{"formula": "Nb5Si3", "sg": "I4/mcm", "case": "(411) surface", "xc": "DFT-r2SCAN", "E_surf [J/m2]": 2.44}
{"formula": "chalcopyrite AgGaS2", "sg": "I-42d", "experimental value": "band gap 2.73 eV", "xc": "DFT-HSE06", "computed energy band gap [eV]": 2.25}
{"formula": "NiAs-type NiS", "case": "point defect Li_i", "xc": "DFT-r2SCAN", "change in total cell magnetisation on addition of one lithium atom [Bohr magnetons]": 1}
{"formula": "C2N3Zr8", "sg": "C2/m", "case": "(101) surface", "xc": "DFT-r2SCAN", "E_surf [J/m2]": 2.10}
{"formula": "BaGe2", "sg": "Pnma", "experimental value": "band gap 1.0 eV (orthorhombic)", "xc": "DFT-HSE06", "computed E_g^dir [eV]": 1.07}
{"formula": "AgAlGeSe4", "sg": "I-4", "xc": "G0W0@r2SCAN (with r2SCAN's spin-orbit coupling added)", "computed direct QP gap (G₀W₀+SOC) [eV]": 2.67, "computed direct QP gap minus fundamental QP gap (G_0W_0, SOC included) [eV]": 0.00}
{"formula": "C4OsSc3", "sg": "Immm", "xc": "r2SCAN+rVV10", "bulk modulus B [GPa]": 208}
{"formula": "La10Sb3Sn3", "sg": "P-62m", "xc": "r2SCAN+rVV10", "formation energy per atom [eV/atom]": -1.02}
{"formula": "spinel MnS4Sc2", "case": "(100) surface", "xc": "DFT-r2SCAN", "remark": "may be polar", "E_surf [J/m2]": 0.85}
{"formula": "Sc6Mg2O", "sg": "Fm-3m", "xc": "DFT-r2SCAN", "average volume per atom [Å^3/atom]": 20.9}
{"formula": "As2Ge3Te6", "sg": "R-3m", "xc": "r2SCAN+D4", "average volume per atom [Å^3/atom]": 27.2}
{"formula": "O7Ra3Ru2", "sg": "I4/mmm", "xc": "DFT-r2SCAN", "remark": "the magnetic order is undecided", "magnetic moment [μB per atom]": 0.36}
{"formula": "B2Li4MnO6", "sg": "Pnnm", "xc": "HSE06 (on a learned potential's structures, which DFT didn't relax again where its forces were small, with any size correction from that potential's own relaxations, and in HSE06's lattice)", "HSE06 migration barrier of interstitial Cu along the lowest-energy path [eV]": 0.293}
{"formula": "Ga2SrTe4", "sg": "Cccm", "xc": "DFT-HSE06", "magnetic moment [μB per atom]": 0.00}
{"formula": "ordered Ge0.5Si0.5O2", "sg": "P3121", "case": "point defect B_Si", "xc": "the study of a defect (r2SCAN, against HSE06's band edges, with one trapped carrier's self-interaction removed)", "defect formation energy at mid-gap under the most favorable growth conditions [eV]": 1.05}
{"formula": "Ge16O47SSr16", "sg": "I4/mmm", "xc": "r2SCANh", "formation energy per atom [eV/atom]": -2.38}
{"formula": "Ba4MgN6Si2", "sg": "Fddd", "xc": "the study of doping limits (r2SCAN, against HSE06's band edges)", "depth of the n-type pinning level below the bottom of the conduction band [eV]": -0.15, "VBM-referenced Fermi energy at the hole-doping limit [eV]": 0.53, "minimum of the electron and hole doping limits [eV]": -0.15}
{"formula": "AgO2Sm", "sg": "R-3m", "xc": "DFT-r2SCAN", "modulus of elasticity in shear [GPa]": 27, "Young's modulus [GPa]": 75}
{"formula": "Mg2Sb2Sr", "sg": "P-3m1", "xc": "derived from HSE06, and from the study of doping limits (r2SCAN+rVV10, against HSE06's band edges)", "separation of the n-type and p-type Fermi-level pinning energies [eV]": 2.13}
{"formula": "CuInSTe", "sg": "Cc", "case": "carriers: holes", "xc": "HSE06 with spin-orbit coupling where it matters, averaged at 300 K, over all directions", "HSE06 mean hole effective mass m_h* [m₀]": 0.60}
{"formula": "ordered CuGa0.875Al0.125O2", "sg": "P1", "xc": "DFT-r2SCAN", "average volume per atom [Å^3/atom]": 11.7}
{"formula": "O11Sb2Zr4", "sg": "C2/c", "xc": "a search for surface states (r2SCAN)", "remark": "a learned potential puts a cut that couldn't be used 0.14 J/m² lower", "computed extent of unoccupied surface states into the band gap [eV]": 0.35, "computed band gap narrowing due to occupied surface states [eV]": 0.50, "computed part of the energy gap E_g taken up by surface states [eV]": 0.85}
{"formula": "Co2Fe", "sg": "P4/mmm", "xc": "DFT-r2SCAN", "formation energy per atom [eV/atom]": -0.14}
{"formula": "AsMgNa", "sg": "P4/nmm", "xc": "derived from HSE06, and from the study of doping limits (r2SCAN, against HSE06's band edges)", "separation of the n-type and p-type Fermi-level pinning energies [eV]": 2.28}